{"formula": "CuI (copper(I) iodide)", "case": "nanosheet, +3% in-plane uniaxial strain perpendicular to the shortest lattice vector", "xc": "GFN1-xTB (tight binding)", "calculated lowest direct band-gap energy E_dir [eV]": 5.215}
{"formula": "LiAsBr4", "sg": "C2/m", "xc": "PBE+D3(BJ)", "hole effective mass (harmonic mean over directions) [m₀]": 0.950, "polycrystalline shear modulus in the Voigt-Reuss-Hill approximation [GPa]": 9.76, "VRH Young's modulus [GPa]": 24.62, "Poisson's ratio from the Hill-averaged bulk and shear moduli": 0.261}
{"formula": "HfSiC2", "sg": "P3m1, trigonal", "xc": "PET-MAD-S 1.6 (machine-learned potential)", "min. optical phonon freq. at Γ (imag. as negative) [cm⁻¹]": 57.19}
{"formula": "KBi2", "sg": "Fd-3m, cubic", "xc": "WC", "remark": "doubtful: the k-mesh, or the interpolation on it, may be too coarse", "density of states within about 0.2 eV of the Fermi energy [states/eV per atom]": 0.630}
{"formula": "HfTi2TaN4", "sg": "P2/m", "xc": "PET-OMat-S (machine-learned potential)", "enthalpy of formation [eV atom⁻¹]": -1.58}
{"formula": "Cd2PbSnS4", "sg": "Cmmm, orthorhombic", "case": "lattice fixed to that of Hg2PbSnS4", "xc": "r²SCAN", "nearest-neighbor distance averaged over all atoms [Å]": 2.823, "mean distance between the cadmium site and the 6 closest atoms [Å]": 2.845}
{"formula": "Ca4GdGa2As6", "sg": "Pbam", "xc": "PBE+U", "average volume per atom [Å3/atom]": 24.5}
{"formula": "ZrGeO4 (zirconium germanate)", "sg": "Pmmm, orthorhombic", "xc": "MACE-MPA-0 (machine-learned potential)", "remark": "without LO-TO splitting", "highest phonon wavenumber at q = 0 (without LO–TO splitting) [cm⁻¹]": 829, "measured": "ZrGeO4 (I41/a): highest zone-centre phonon = 802 cm⁻¹ (powder, Raman spectroscopy)"}
{"formula": "Al (aluminum)", "sg": "I4/mmm, tetragonal", "xc": "GGA-PBEsol", "D(E_F) [states/eV per atom]": 0.451, "average band velocity magnitude at E_F [10⁵ m/s]": 15.12}
{"formula": "Hf2InS3", "sg": "P-3m1", "xc": "GGA-PBE", "density of states within about 0.2 eV of the Fermi energy [states/eV per atom]": 0.449}
{"formula": "IrPd", "sg": "P-3m1, trigonal", "case": "lattice fixed to that of NiPd", "xc": "LDA", "density of states within about 0.2 eV of the Fermi energy [states/eV per atom]": 0.932}
{"formula": "SrNi2Ag3", "sg": "P6/mmm, hexagonal", "case": "(0001) biaxial strain, ε = -1%", "xc": "LDA", "remark": "doubtful", "density of states within about 0.2 eV of the Fermi energy [states/eV per atom]": 0.541}
{"formula": "InGaAl2O6", "sg": "Cm", "xc": "PBE+D3(BJ)", "remark": "doubtful: it includes the strain energy of another functional's geometry", "enthalpy of formation [eV atom⁻¹]": -2.31}
{"formula": "rhombohedral B13C2", "case": "(10-10) biaxial strain, ε = -1.5%", "xc": "r²SCAN", "unit-cell parameter c [Å]": 11.91, "mass density [g/cm3]": 2.515, "nearest-neighbor distance averaged over all atoms [Å]": 1.619, "shortest center-to-vertex distance in the C coordination polyhedron [Å]": 1.428, "d_max from C to its first coordination shell [Å]": 1.601, "strain along the (10-10) plane normal [%]": 0.558, "measured": "unstrained B13C2 (rhombohedral, R-3m): a = 5.633, c = 12.164 Å (300 K, X-ray diffraction); unstrained B6.5C (alloy, R-3m): density = 2.44 g/cm³ (X-ray)"}
{"formula": "ordered AlP0.5As0.5", "sg": "R3m, rhombohedral", "xc": "GGA-PBE", "hole effective mass (harmonic mean over directions) [m₀]": 0.277, "polycrystalline shear modulus in the Voigt-Reuss-Hill approximation [GPa]": 44.37, "VRH Young's modulus [GPa]": 110.9, "elastic constant C11 [GPa]": 141.0, "elastic constant C12 [GPa]": 44.62}
{"formula": "Ti2HfCN2", "sg": "P3m1, trigonal", "case": "(0001) biaxial strain, ε = -1%", "xc": "GGA-PBE", "a [Å]": 3.084, "unit-cell parameter c [Å]": 7.622, "mass density [g/cm3]": 8.311, "nearest-neighbor distance averaged over all atoms [Å]": 2.163, "shortest center-to-vertex distance in the C coordination polyhedron [Å]": 2.157, "d_max from C to its first coordination shell [Å]": 2.236}